Computed values

According to hybrid DFT (HSE06), MnAu2Ga (No. 225) (+2.4% strain along [110], no Poisson relaxation) has a net spin moment of 1.1 μB/atom.

According to DFT (r2SCAN), Ta3Nb5Pt2 (Amm2) (+1.2% shear strain between [010] and [100]) has a lowest zone-center optical phonon frequency (negative if imaginary) of 51.23 cm-1.

At the r2SCAN+D3(BJ) level, TiSnPtS6 (R3) (at 8 GPa) (remark: without LO-TO splitting) shows a highest Γ-point phonon frequency of 360 cm-1.

According to DFT (PBEsol), ordered MgS0.75Te0.25 (No. 160) has an elastic Debye temperature θD of 278.3 K.

At the DFT (PBEsol) level, K2PbZrTe4 (No. 10) shows an average volume per atom of 34 Å^3/atom.

At the r2SCAN+D3(BJ) level, CaLaAsTe (No. 160) shows a lowest zone-center optical phonon frequency (negative if imaginary) of 94.38 cm-1, a relative permittivity εr (electronic contribution, averaged over directions) of 8.639 and a direction-averaged n(0) of 2.939.

According to hybrid DFT (HSE06), Na2TlPSe4 (No. 121) (4 GPa) has a lowest zone-center optical phonon frequency (negative if imaginary) of 15.01 cm-1.

According to DFT (PBEsol), Ga2Al2N3As (No. 156) (5 GPa) has an average volume per atom of 13 Å^3/atom.

According to DFT (PBEsol), Ta3V2CN4 (No. 156) has a B0 of 339 GPa.

According to HSE06+D3(BJ), InGaTe3 (No. 36) (+4.5% [100] uniaxial strain) has a lowest zone-center optical phonon frequency (negative if imaginary) of 28.50 cm-1.

According to optB86b-vdW, Ag2TiCrS4 (P2/m) (on the lattice of Na2TiCrS4) has a net spin moment of 0.5 μB/atom.

According to DFT (r2SCAN), TaP (No. 109) (-0.8% [110] uniaxial strain) (remark: without LO-TO splitting) has a highest Γ-point phonon frequency of 412 cm-1. In the lab, unstrained TaP (non-centrosymmetric body-centred tetragonal (NbAs type), I41md) shows a highest zone-centre phonon of 410.9 cm⁻¹ (single crystal, 300 K, polarized micro-Raman).